DFT results

When L12 Cu3Pd is calculated with GGA-PBEsol (remark: doubtful), the average band velocity magnitude at E_F is 6.226 10⁵ m/s.

When trigonal MnRhAsBi (P3m1) is calculated with GGA-PBEsol, the net magnetization is 1.0 Bohr magnetons per atom.

When rhombohedral BeMg3Hg3Se7 (R3m) is calculated with PBEsol+D3(BJ), the enthalpy of formation is -0.6 eV per atom.

When InAl2Sb3 (P3m1) is calculated with PBEsol+D3, the hole conductivity effective mass (directional harmonic mean) is 0.127 m_e.

When PdAu4Cu3Sn4 (C2/m) (at 6 GPa) is calculated with r2SCAN+D3(BJ)-ATM, the atomic volume is 17 Å3/atom.

When Ba3SrBi2O9 (P-3m1) is calculated with GGA-PBEsol, the atomic volume is 17 Å3/atom.

We ran MACE-MPA-0 (machine-learned potential) on tetragonal RuCoAl2 (I4_1/amd) and found that its enthalpy of formation is -0.6 eV per atom.

When trigonal titanium dioxide (TiO2) (P3_221) (+1.6% (0001) biaxial strain) is calculated with PBE0, the calculated smallest direct gap is 5.861 eV. Experimentally, unstrained TiO2 (anatase, I41/amd) has a smallest direct gap of 3.5 eV.

We ran optB86b-vdW on β-InSe (P63/mmc) (+0.5% biaxial strain in the (0001) plane) and found that its calculated smallest direct gap is 0.202 eV. As measured, unstrained InSe (P63/mmc) has a band gap of 1.34 eV (12 K, photoluminescence).

We ran SevenNet-0+D3(BJ) (machine-learned potential) on Sc2Sb2SeTe5 (R3m) and found that its lowest zone-center optical phonon frequency (negative if imaginary) is 15.54 cm-1.

When monoclinic Cr7MoN8 (Cm) is calculated with PW91 (remark: doubtful: it includes the strain energy of another functional's geometry), the enthalpy of formation is -0.5 eV per atom.

We ran PBE+D3(BJ) on triclinic ReSSe (P-1) (-1% (001) biaxial strain) (remark: doubtful) and found that its electron band mass is 1.22 m_e.

When HfTiVN3 (P3m1) is calculated with DFT-LDA, the D(E) averaged from about 0.2 eV below to about 0.2 eV above E_F is 0.466 states/eV per atom.

We ran DFT-LDA on orthorhombic BC2N (P222_1) ([001] axis strained uniaxially by -1%) and found that its strain energy per atom is 1.770 meV per atom and its tension-positive uniaxial stress is -8.738 GPa.

We ran r²SCAN on orthorhombic Ti2Nb3Mo3 (Pmm2) and found that its D(E) averaged from about 0.2 eV below to about 0.2 eV above E_F is 1.179 states/eV per atom.

We ran GGA-PBEsol on hexagonal YCr6Ge6 (P6/mmm) ([0001] axis strained uniaxially by +1%) and found that its calculated energy band gap is 0.0 eV. Measurements on unstrained YCr6Ge6 (P6/mmm) find a band gap of 0 eV (a metal, no gap).

When tetragonal LaSc2S4Br (P4/mmm) (applied [001]–[100] shear of +4.5%) is calculated with GGA-PBEsol, the electron band mass is 0.72 m_e.

We ran CHGNet 0.3.0 (machine-learned potential) on tetragonal diplatinum silicide ([001] axis strained uniaxially by +0.5%) and found that its lowest zone-center optical phonon frequency (negative if imaginary) is 70.69 cm-1.

We ran GGA-PBE on rhombohedral Cd2SSe (R-3m) (under an applied pressure of 2 GPa) and found that its atomic volume is 22 Å3/atom.

We ran GGA-PBE on orthorhombic HZO (HfZrO4) (Cmmm) ([001] axis strained uniaxially by +2%) and found that its strain energy per atom is 5.424 meV per atom and its tension-positive uniaxial stress is 6.827 GPa.

When ZrTaCN (P3m1) (-0.5% biaxial strain in the (0001) plane) is calculated with r2SCAN+rVV10, the D(E) averaged from about 0.2 eV below to about 0.2 eV above E_F is 0.203 states/eV per atom and the average band velocity magnitude at E_F is 5.440 10⁵ m/s.

When a freestanding sheet of HfSeTe is calculated with GGA-PBE, the D(E) averaged from about 0.2 eV below to about 0.2 eV above E_F is 0.172 states/eV per atom.

We ran r2SCANh on benitoite-type BaTiSi3O9 ((10-10) biaxial strain, ε_∥ = +1%, ε_⊥ = 0) and found that its calculated smallest direct gap is 4.573 eV.

When cubic Al4Sb3As (P-43m) is calculated with GGA-PBE, the atomic volume is 28 Å3/atom.